VS2 in P-3m1, constrained to the SeS2 lattice | sX-LDA | computed band gap: 0.0 eV
C14H12N2O4 in P-1, external pressure of 6 GPa | r2SCAN+D3(BJ) | volume: 7 Å³ per atom [lab value: C14H12N2O4 (P-1) at ambient pressure: volume 9.71 Å³/atom (173 K, diffraction)]
C15 TaCo2 | BLYP (remark: doubtful: it includes the strain energy of another functional's geometry) | formation energy: -0.1 eV per atom
CoIn3 in P42/mnm | PET-MAD-S 1.6 (machine-learned potential) | volume: 20 Å³ per atom [lab value: volume 20.70 Å³/atom (diffraction)]
hcp Cd, external pressure of 1.5 GPa | DFT (PBEsol) (remark: without LO-TO splitting) | highest zone-center phonon frequency: 125 cm⁻¹
TiAlTa2O8 in P2 | DFT (PBEsol) | density of states within about 0.4 eV of the Fermi level: 0.320 states/eV per atom | spin polarisation near the Fermi level: 56.09 % | largest spin moment on one atom: 0.625 μB
RuPd3Ge4 in Pm, biaxially strained by +3% in the (001) plane, cell otherwise fixed | DFT (LDA) | computed band gap: 0.0 eV
La4SnSbTe2 in P2/m | hybrid DFT (HSE06) (remark: without LO-TO splitting) | highest zone-center phonon frequency: 144 cm⁻¹